We ran MACE-MPA-0 (machine-learned potential) on CaMnRhP2 in I-4m2 and found that its volume per atom is 15.6 Å^3/atom.
We ran DFT-PBEsol on CuTa in Cmcm (remark: without LO-TO splitting) and found that its highest phonon wavenumber at q = 0 (without LO–TO splitting) is 254 1/cm.
When GaI5Na4 in C2/m is calculated with rev-vdW-DF2, the E_form is -1.35 eV/atom.
When TaTiW4 in Cmm2 is calculated with DFT-PBEsol, the bulk modulus B_0 is 252 GPa.
We ran DFT-PBEsol on AsLi2Na in Fm-3m (in the unit cell of NaLi2Sb) and found that its extraordinary minus ordinary refractive index is 0.000.
When NaPSr in F-43m is calculated with DFT-PBEsol, the Poisson's ratio from the Hill-averaged bulk and shear moduli is 0.266, the polycrystalline longitudinal elastic wave velocity v_l is 4.686 km s⁻¹, the shear sound speed (polycrystalline) is 2.645 km s⁻¹ and the θ_D from the mean sound velocity is 287.3 K.
When Mn3CdN in Pm-3m is calculated with DFT-HSE06 (remark: not the ground state), the volume per atom is 14.7 Å^3/atom.
We ran DFT-PBEsol on C2HfNb in R-3m (+3% equibiaxial strain in (11-20), other strain components zero) and found that its intrinsic resistivity at 300 K is 26.1 μΩ-cm.
We ran DFT-PBEsol on GaS5SrTa in C2/c (remark: doubtful: the gap is so narrow that the bands may be crossed or inverted) and found that its theoretical bandgap is 0.13 eV.
When B2BaHfO6 in R-3 is calculated with DFT-PBEsol, the G_VRH is 40.43 GPa, the aggregate Young's modulus Y (VRH) is 106.7 GPa, the stiffness matrix element C11 is 245.1 GPa, the stiffness matrix element C12 is 76.34 GPa and the stiffness matrix element C13 is 69.59 GPa.
We ran revTPSS on Au2LaSb2Sr in P-3m1 and found that its theoretical bandgap is 0.00 eV.
We ran DFT-PBEsol on RuCu3 in Pm-3m and found that its G_VRH is 53.91 GPa, its aggregate Young's modulus Y (VRH) is 148.6 GPa, its stiffness matrix element C11 is 228.4 GPa, its stiffness matrix element C12 is 190.1 GPa, its stiffness matrix element C44 is 104.4 GPa and its orientationally averaged unscreened plasma frequency is 4.392 eV.
When Ag2Cs2HfS4 in C222 is calculated with DFT-HSE06, the theoretical density is 4.825 g/cc, the average nearest-neighbor distance is 2.721 angstrom, the unit cell dimension a is 6.213 angstrom, the lattice parameter b is 14.11 angstrom, the lattice constant c is 6.188 angstrom and the mean S–neighbor distance (3 nearest neighbors) is 2.545 angstrom.
When B2 CoSi (uniaxial strain ∥ [001]: +1%, transverse dimensions constant) is calculated with PBEsol+SOC, the magnetization M is 0.25 μ_B/atom.
We ran SevenNet-0 (machine-learned potential) on Sc3NbN4 in Cmmm (remark: without LO-TO splitting) and found that its highest phonon wavenumber at q = 0 (without LO–TO splitting) is 564 1/cm.
We ran DFT-PBEsol on Zr4PdAg in P4/mmm and found that its product of resistivity and electron mean free path in the ab plane is 15.38 10⁻¹⁶ Ω m², its (ρλ)_c is 25.31 10⁻¹⁶ Ω m², its Poisson's ratio from the Hill-averaged bulk and shear moduli is 0.329, its polycrystalline longitudinal elastic wave velocity v_l is 4.838 km s⁻¹, its shear sound speed (polycrystalline) is 2.443 km s⁻¹ and its θ_D from the mean sound velocity is 300.4 K.
We ran r2SCAN+D3(BJ)-ATM on HKNaSb in P3m1 and found that its average electron effective mass is 0.32 m_e.
We ran SCAN+rVV10 on C3SiTaV in P3m1 and found that its volume per atom is 11.8 Å^3/atom.
When GaInTe in P3m1 (+1% uniaxial strain parallel to [0001]) is calculated with PET-OMAD-S (machine-learned potential) (remark: without LO-TO splitting), the highest phonon wavenumber at q = 0 (without LO–TO splitting) is 136 1/cm.
We ran MACE-MPA-0 (machine-learned potential) on AgO in P42/mmc and found that its volume per atom is 14.9 Å^3/atom. Measurements on AgO (C2/c) find a volume of 13.33 Å³/atom (diffraction).
When cubic double perovskite AlNbO6Sr2 (+4.5% uniaxial strain parallel to [111]) is calculated with HSE06+BSE, the binding energy E_bind of the lowest momentum-direct exciton is 0.699 eV and the 589 nm refractive index with excitonic contributions included is 2.203.
We ran PET-OMat-S (machine-learned potential) on Au2BaO2 in I41/amd and found that its stiffness matrix element C44 is 18.53 GPa and its Poisson's ratio from the Hill-averaged bulk and shear moduli is 0.337.
We ran DFT-PBEsol on Ca2MoO5 in C2 (under 6 GPa pressure) and found that its frequency of the lowest Γ-point optical mode (negative values denote imaginary frequencies) is 155.0 1/cm.
When CsKIn2Pb2 in P4mm (+2.25% shear strain between [100] and [001]) is calculated with r2SCAN+rVV10, the elastic strain energy is 0.281 meV/atom and the tangential stress is 0.111 GPa.